Computed values

When In3Pd2 (P-3m1) is measured, a = 4.52, c = 5.49 Å (D5_13).
Task: estimate the r2SCAN result for In3Pd2 [P-3m1, No. 164].
Answer: a 4.555 Å and unit cell dimension c 5.581 Å

In the lab, YbTe (Fm-3m) shows a = 6.353 Å (NaCl type).
Task: estimate the PBE result for YbTe [Fm-3m].
Answer: a 6.291 Å

As measured, FNa (Fm-3m) has a = 4.62 Å (298 K, x-ray diffraction).
Q: What does revPBE+D3 give for rocksalt FNa?
A: The a is 4.658 Å.

Measurements on Ga5O12Y3 (Ia-3d) find a = 12.277 Å (cubic).
Task: estimate the optB86b-vdW result for YGG (Ga5O12Y3).
Answer: a 12.334 Å

In the lab, Ni2Sc (Fd-3m) shows a = 6.926 Å (C15 Cu2Mg type).
Task: estimate the r2SCAN0 result for cubic Laves phase Ni2Sc.
Answer: a 6.911 Å

Measurements on Au2Ge2La (I4/mmm) find a = 4.422, c = 10.45 Å (ThCr2Si2-type tetragonal, 300 K, powder XRD).
Q: What does vdW-DF-cx give for Au2Ge2La [I4/mmm, No. 139]?
A: The a is 4.427 Å and the unit cell dimension c is 10.438 Å.

In the lab, FeLa4Sb2Se10 (Pbcm) shows a = 15.596, b = 7.869, c = 13.96 Å (293 K, diffraction, on the paper's own axes).
Q: What does revPBE give for FeLa4Sb2Se10 [Pbcm, No. 57]?
A: The a is 15.898 Å, the lattice parameter b is 8.069 Å and the unit cell dimension c is 13.954 Å.

When Rb (Im-3m) is measured, a = 5.7 Å (bcc).
Q: What does r2SCANh give for Rb [Im-3m, No. 229]?
A: The a is 5.759 Å.

Task: estimate the rev-vdW-DF2 result for Cl7Nb3Se5 [P21/m, No. 11].
Answer: a 7.606 Å, lattice parameter b 12.656 Å, unit cell dimension c 8.076 Å and β 107.01 degrees

Experimentally, Cr2HgS4 (Fd-3m) has a = 10.235 Å (spinel).
Task: estimate the PBE result for Cr2HgS4 [Fd-3m, No. 227].
Answer: a 10.336 Å

Experiment gives BaFe12O19 (P63/mmc) a = 5.889, c = 23.18 Å (M-type hexagonal ferrite).
Task: estimate the r2SCAN+D4 result for barium hexaferrite (BaFe12O19).
Answer: a 5.862 Å and unit cell dimension c 23.091 Å

In experiments on InF3 (R-3c), a = 5.419, c = 14.43 Å (VF3 type).
Q: What does HSE06+D3 give for InF3 [R-3c]?
A: The a is 5.316 Å and the unit cell dimension c is 14.546 Å.